DFT-PBE gives GeSiS4 in I-4 (uniaxial ε_[110] = +3.6%, ε⊥ = 0) an electron effective mass of 1.36 m0.
PET-OMAD-S (machine-learned potential) predicts that Sn4Ge9Si3 in P3m1 has a cell volume per atom of 25 Å³/atom.
MACE-MPA-0 (machine-learned potential) gives Ba2HfZrO6 in P4/mmm a cell volume per atom of 15 Å³/atom.
revPBE predicts that Cu2SSe in P3m1 (-1% biaxial strain in the (100) plane) has a mean density of states in a window of roughly ±0.4 eV centred on EF of 0.349 states/eV per atom.
DFT-PBEsol gives Zn3Bi2 in Pn-3m a cell volume per atom of 27 Å³/atom.
GLLB-SC predicts that AlB3N4 in Pm (ε_[100] = +1%, uniaxial) has an electron effective mass of 0.77 m0.
r2SCAN+D3(BJ) gives InGaS2 in P6_3mc ((0001) biaxial strain, ε∥ = +3%, ε⊥ = 0) an electron effective mass of 0.19 m0.
DFT-PBEsol gives a 2D sheet of Ga2TeSe (remark: doubtful) a valence band maximum below the vacuum level of 5.1 eV.
DFT-r2SCAN gives WP in F-43m (under 10 GPa) a mean density of states in a window of roughly ±0.2 eV centred on EF of 1.300 states/eV per atom.
DFT-PBEsol predicts that LiBiO3 in R-3 has a cell volume per atom of 12 Å³/atom.
DFT-PBEsol gives Zn4S3Se in Pm a cell volume per atom of 20 Å³/atom.
DFT-r2SCAN gives Zn2SSe in P4/nmm a mean density of states in a window of roughly ±0.2 eV centred on EF of 0.156 states/eV per atom.
DFT-PBEsol predicts that Pb2Sc2Te5 in Cm has an orientationally averaged effective hole mass (harmonic average) of 0.253 m0.
revPBE predicts that PbCd5Se6 in P3m1 has an electron effective mass of 0.18 m0.
CHGNet 0.3.0 (machine-learned potential) predicts that AlTaO4 in Cmc2_1 (remark: doubtful: it relaxed to a cell whose proportions differ from the given one's by over 8%) has a cell volume per atom of 13 Å³/atom. In experiments on AlTaO4 (C2/m), the volume is 11.73 Å³/atom (diffraction).
PW91 gives TaNbN2 in Cm a computed band-gap energy of 0.5 eV.
DFT-PBEsol gives SrZrO3 in Imma a length of lattice vector a of 5.801 Å, a cell length b of 8.145 Å, a lattice parameter c of 5.821 Å, a volumetric mass density of 5.477 g/cm^3, a mean nearest-neighbour (NN) spacing of 2.170 Å and a shortest distance between zirconium and a neighbouring atom of 2.089 Å. Measurements on SrZrO3 (Pnma) find a density of 5.48 g/cm³.
DFT-HSE06 predicts that HfMoN2F2 in P-4m2 has a largest local magnetic moment (spin contribution) of 1.804 Bohr magnetons.
DFT-PBE gives Sn4GeSi3 in Pmm2 a cell volume per atom of 28 Å³/atom.
DFT-PBE gives L12 ScAl3 (+0.75% biaxial strain parallel to (001)) a mean density of states in a window of roughly ±0.2 eV centred on EF of 0.337 states/eV per atom, an average Fermi velocity of 7.021 10⁵ m/s, an energy difference ΔE with respect to the unstrained lattice of 1.101 meV atom⁻¹ and a mean in-plane stress σ∥ (positive = tensile) of 1.407 GPa.
PBE+D4 gives As8Te9 in R-3m a mean density of states in a window of roughly ±0.4 eV centred on EF of 0.183 states/eV per atom.
DFT-PBEsol gives PdCo2 in P-3m1 a volumetric mass density of 10.35 g/cm^3, a mean nearest-neighbour (NN) spacing of 2.458 Å, a length of lattice vector a of 2.587 Å, a lattice parameter c of 6.205 Å and an average Co-site bond length (12 nearest neighbors) of 2.550 Å.
DFT (LDA) gives InBSb2 in R3m (remark: without LO-TO splitting) a highest Γ-point phonon frequency of 531 cm^-1.
PBE+D3(BJ) gives WMoSe4 in P-3m1 (+4.5% biaxial strain in the (0001) plane, other dimensions held) a mean nearest-neighbour (NN) spacing of 2.565 Å, a shortest bond length from W to its first coordination sphere of 2.568 Å and a longest center-to-vertex distance in the W coordination polyhedron of 2.568 Å.